Within r2SCAN, PtPdSi2 (space group Pmn21) (+2% biaxial strain in the (010) plane, other dimensions held) is found to have a N(E) within ~0.2 eV of EF of 0.268 states/eV per atom and an average of the two in-plane principal stresses (tension taken as positive) of 7.303 GPa.
AlB5N3As3 (space group Cm) was studied in PET-OMAD-S (machine-learned potential) (remark: without LO-TO splitting), where its top zone-centre optical mode equals 905 cm^-1.
BiMn2SbO6 (space group Cmcm) was studied in PBE+U, where its maximum site-projected spin moment equals 4.580 μ_B.
Within PBE, SnMoS4 (space group Imma) (remark: doubtful: it includes the strain energy of another functional's geometry) is found to have a ΔHf of -0.42 eV/atom.
CsAlSeTe (space group Fmmm) (+1.5% axial strain in the [010] direction) was studied in PBE, where its a-axis length equals 6.992 Å, its b equals 12.61 Å, its unit cell dimension c equals 13.08 Å, its density ρ equals 4.223 g/cm^3, its avg. NN distance rNN equals 2.772 Å and its distance from cesium to the closest atom in its first coordination shell equals 3.496 Å.
Sr2Mg3As2O2 (space group I4/mmm) was studied in MACE-MPA-0 (machine-learned potential), where its elastic tensor component C44 equals 43.63 GPa.
CdMn3Te4 (space group P-3m1) (spins ferromagnetic) was studied in PBEsol, where its magnetization M equals 1.60 μ_B/atom.
ZrPtSi (space group P4222) (+0.5% uniaxial strain along [100]) was studied in PBEsol, where its volume equals 19.0 Å^3/atom. In the lab, unstrained ZrPtSi (Pnma) shows a volume of 16.17 Å³/atom (295 K, diffraction).
ordered Mg0.25Zn0.75O (space group P3m1) was studied in PBEsol, where its theoretical electronic band gap equals 1.11 eV. As measured, Mg0.25Zn0.75O (alloy, wurtzite, P63mc) has a band gap of 3.8 eV (film, 300 K, optical absorption).
simple cubic germanium (space group Pm-3m) was studied in PBE, where its elastic tensor component C44 equals 11.43 GPa.
Within revPBE+D3, rock salt caesium chloride (+2% axial strain in the [110] direction) is found to have a strain energy Es of 0.939 meV per atom and a σ_uniaxial (tensile > 0) of 0.327 GPa.
Within PBEsol+D3(BJ)-ATM, In2GaAlO6 (space group P-6m2) is found to have a theoretical electronic band gap of 1.90 eV.
ordered Sc0.8In0.2N (space group C2/m) was studied in PBE, where its theoretical electronic band gap equals 0.76 eV.
LiNb2AgO6 (space group R32) was studied in PBEsol, where its ΔHf equals -2.27 eV/atom.
An atomically thin sheet of iron monoselenide was studied in r2SCAN (remark: doubtful), where its N(E) within ~0.2 eV of EF equals 0.660 states/eV per atom.
Within rev-vdW-DF2, CrSSe (space group P3m1) (under biaxial strain of +1% in the (0001) plane) is found to have a magnetization M of 0.72 μ_B/atom.